Simulation summary

compound	symmetry	case	method	remark	result	observed
3R-tungsten(IV) sulfide	R3m	isolated sheet, 3L	PBE+D3(BJ)	-	cleavage energy 0.58 J/m^2	-
beta-trisilicon tetranitride	P63/m	neutral N vacancy (site 1 of 2), supercell of 28 atoms, under silicon-rich conditions	DFT-PBEsol	doubtful: it includes the strain energy of another functional's geometry	defect formation enthalpy ΔH_f 3.64 eV	-
rhombohedral germanium(II) telluride	-	(11-20) facet, film thickness 4.2 Å	DFT-PBEsol	-	EA 4.08 eV	GeTe (R3m): electron affinity 4.2 eV (2e+20 carriers per cm³, from Al-Al2O3-GeTe junction, tunnelling)
NbRe2ScTa2	Cm	-	DFT (r2SCAN)	-	average volume per atom 18.0 Å^3/atom	-
AsBrCd2	P3m1	(11-20) facet, film thickness 4.4 Å	hybrid DFT (HSE06)	-	EA 3.28 eV	-
MoSTe	Cm	isolated sheet, 2L	PBE+D3(BJ)	doubtful	EA 3.59 eV	-
LaTaO4	Cmc21	N substituting for O (site 1 of 4), 12.5% N	DFT-PBE	-	net magnetic moment of the simulation cell (spin only) 1 Bohr magnetons	-
AlGa2P3	Imm2	(100) facet, film thickness 7.7 Å	RPBE+D3	-	calculated E_g (direct) 1.649 eV	-
Ti5CN4	Immm	(010) surface, 8.5 Å film	SevenNet-0 (machine-learned potential)	-	surface formation energy 1.44 J/m^2	-
NbPSe	C2/m	-	DFT-PBEsol	-	a 5.906 angstrom; b lattice parameter 12.39 angstrom; cell length c 3.429 angstrom; density 6.593 g/cm3; mean distance to the closest neighbouring atom 2.509 angstrom; mean nearest-neighbour (NN) distance of selenium for a coordination number of 4 2.707 angstrom	-
H2LiNO3	P21/c	isolated sheet, layer number N = 1	HSE06@PBE	-	calculated bandgap energy 4.46 eV	-
SiO2	Pna21	(010) surface, 10.6 Å film	DFT (r2SCAN)	doubtful: it includes the strain energy of another functional's geometry	surface formation energy 2.16 J/m^2	SiO2 (amorphous): mean surface energy 0.26 J/m² (siloxane (Si-O-Si) surface)
CK	Immm	(100) facet, film thickness 7.0 Å	PBE+D3(BJ)	doubtful: it includes the strain energy of another functional's geometry	surface formation energy 0.40 J/m^2	-
beta-manganese(IV) oxide	-	neutral O vacancy, supercell of 24 atoms, under manganese-rich conditions	DFT-PBEsol	-	defect formation enthalpy ΔH_f 0.37 eV	-
ordered PbS0.5Se0.5	P4/nmm	-	LAK	-	calculated bandgap energy 1.13 eV	PbS0.5Se0.5 (alloy, Fm-3m): band gap 0.33 eV (300 K)
B2C2Pb	I4/mcm	-	DFT-PBE	-	Γ-point frequency of the computational cell's topmost phonon branch 1277 1/cm	-
C4Ca3CdO12	P-1	-	MACE-MPA-0 (machine-learned potential)	-	compression modulus 75 GPa	-
SnGeSeTe	Pmc21	sheet, 1 layer	HSE06@PBE	doubtful	IP 4.35 eV	-
elemental silicon (Si)	-	(111) facet, 15.8 Å slab, dangling bonds saturated with H	DFT (LDA)	-	calculated bandgap energy 0.82 eV	bulk Si (diamond cubic, Fd-3m): band gap 1.1 eV
diarsenic triselenide (As2Se3)	C2/m	-	PBE+rVV10L	-	calculated E_g (direct) 0.588 eV	As2Se3 (phase not stated): smallest direct gap 2.0 eV (single crystal, 300 K, optical absorption)
SeTeZr	P3m1	isolated sheet, 3L	PBE+D3(BJ)	-	mean distance to the closest neighbouring atom 2.752 angstrom; thickness between the outermost atoms 16.14 angstrom; mean interlayer d-spacing 6.356 angstrom	-
Pt	Fm-3m	(001) surface, 9.8 Å film	DFT-PBEsol	-	surface formation energy 2.24 J/m^2	Pt (Fm-3m): mean surface energy 2.28 J/m² (solid at melting point)
Al3AsGaSb3	R3m	-	DFT-PBEsol	doubtful: the gap is so narrow that the bands may be inverted	hole eff. mass (directional harmonic avg.) 0.134 m_e	-
HfWIr2O8	Pmmm	-	DFT (LDA)	-	density of states within about 0.4 eV of the Fermi energy 0.405 states/eV per atom	-
K4PdPt	R-3m	-	DFT-PBEsol	-	stiffness matrix element C13 10.69 GPa; stiffness matrix element C33 21.79 GPa; stiffness matrix element C44 8.14 GPa; polycrystalline Poisson's ratio ν (Hill average) 0.294; polycrystalline longitudinal sound velocity 2.595 km/s; polycrystalline shear wave velocity 1.403 km/s	-
Pb4Se5Sn	I4/mmm	(100) facet, film thickness 4.3 Å	DFT-PBEsol	-	EA 3.37 eV	-
B2FeNi	Pmn21	neutral Fe vacancy, calculated in a cell of 32 atoms	optB88-vdW	-	density of states within about 0.4 eV of the Fermi energy 0.433 states/eV per atom	-
GeSiCSn	R3m	neutral Ge-on-Si antisite, under -2% of biaxial strain in the (0001) plane (on the ordered crystal's own axes), 28-atom cell, from the pure elements	optB88-vdW	doubtful: it includes the strain energy of another functional's geometry	defect formation enthalpy ΔH_f 0.55 eV	-
Cl8CoLi6	I4/mmm	Li-site Ni, substituted fraction x = 1/12	DFT-PBEsol	-	net magnetic moment of the simulation cell (spin only) 6.999 Bohr magnetons; maximum spin magnetic moment on a single atom 2.295 Bohr magnetons	-
Y2TaNbO8	C2	neutral Y vacancy (site 2 of 2), 24-atom cell, from the pure elements	DFT (r2SCAN)	-	defect formation enthalpy ΔH_f 15.88 eV	-
cesium hexafluorotitanate(IV) (Cs2TiF6)	P-3m1	-	DFT-PBEsol	-	average volume per atom 18.1 Å^3/atom	volume 18.59 Å³/atom (295 K, diffraction)
zirconium(III) nitride (ZrN)	P63/mmc	-	DFT-PBEsol	-	density of states within about 0.4 eV of the Fermi energy 0.263 states/eV per atom	-